Compound & Space group & Case & Method & Remark & Result & expt. \\
\hline
MoP$_2$ & Cmc2$_1$, No. 36 & - & r2SCAN & - & ρ$_{calc}$ 5.923 g/cm³; mean nearest-neighbour (NN) spacing 2.268 angstrom; lattice parameter a 3.162 angstrom; b-axis lattice constant 11.20 angstrom; c 5.000 angstrom; shortest interatomic distance involving Mo 2.482 angstrom & a = 3.13, b = 11.12 Å (single crystal, single-crystal X-ray diffraction, on the paper's own axes) \\
MnI$_3$ & P6$_3$/mcm, No. 193 & spins up-down-up-down & rev-vdW-DF2 & - & mean nearest-neighbour (NN) spacing 2.760 angstrom & - \\
Ge$_3$Sb$_2$Se$_3$Te$_3$ & R3m, No. 160 & - & HSE06 & - & calculated bandgap energy 0.00 eV & - \\
Ti3NbC2N2 & R-3m & at 6 GPa & r2SCAN & - & ΔV/V -1.986 % & - \\
monoclinic Cu$_2$SiS$_3$ & - & - & PBEsol & - & effective mass of electrons 0.21 m_e & - \\
CeCdPO & R-3m, No. 166 & on the lattice of CeZnPO & PBEsol & - & near-Fermi-level density of states (DOS, window half-width ≈ 0.2 eV) 1.561 states/eV per atom; spin polarization P close to the Fermi level 63.81 %; maximum local spin moment 0.651 Bohr magnetons & - \\
Zn4SSe3 & Amm2 & -1.5% uniaxial strain along [010], other dimensions held & AM05 & - & effective mass of electrons 0.12 m_e & - \\
Mn2CuAu3 & Cmmm & +3.6% shear strain between [001] and [100] & PBEsol & - & mean nearest-neighbour (NN) spacing 2.686 angstrom; shortest Cu nearest-neighbour distance 2.686 angstrom; distance from Cu to its farthest first-shell neighbor 2.879 angstrom & - \\
Sr2Au3AlPb4 & P-4m2 & on the lattice of Sr2Au3AlGe4 & r2SCAN & - & mean nearest-neighbour (NN) spacing 2.731 angstrom; average distance from the Pb site to the atoms in its nearest-neighbour shell 2.649 angstrom & - \\
Ir$_7$Pd$_2$ & P-62m, No. 189 & - & LDA & doubtful: it includes the strain energy of another functional's geometry & heat of formation 0.22 eV/atom & - \\
Mn3NbFe2 & P4/mmm & - & PBEsol & - & aggregate shear-wave velocity V$_S$ 3.049 km/s; elastic-constant Debye temperature T$_D$ 447.3 K & - \\
Cu4Sn2SeSTe4 & Cm & on the lattice of Cu4Ge2SeSTe4 & LDA & - & near-Fermi-level density of states (DOS, window half-width ≈ 0.4 eV) 0.220 states/eV per atom & - \\
pyrochlore In$_2$Si$_2$O$_7$ & - & +1.8% shear strain between [001] and [110] & PET-OMAD-S (machine-learned potential) & - & strain energy E$_s$ 0.785 meV atom⁻¹; σ$_{shear}$ 1.445 GPa & - \\
Nb$_2$NiAl$_3$ & R-3m, No. 166 & - & PBEsol & - & near-Fermi-level density of states (DOS, window half-width ≈ 0.2 eV) 0.628 states/eV per atom; Voigt–Reuss–Hill shear modulus 112.6 GPa; Hill Young's modulus E$_H$ 276.3 GPa; second-order elastic constant C$_{11}$ 316.5 GPa; second-order elastic constant C$_{12}$ 72.17 GPa; second-order elastic constant C$_{13}$ 105.8 GPa & - \\
BiInSb$_2$Te$_6$ & C2, No. 5 & C2 order with 58% unlike pairs & TM & doubtful: it includes the strain energy of another functional's geometry & heat of formation -0.08 eV/atom & - \\
ordered Hf$_{0.5}$Ti$_{0.5}$Si$_2$ & F222, No. 22 & +2.4% biaxial strain in the (001) plane & r2SCAN & - & distance from Si to its farthest first-shell neighbor 3.328 angstrom; strain along the (001) plane normal -0.812 % & - \\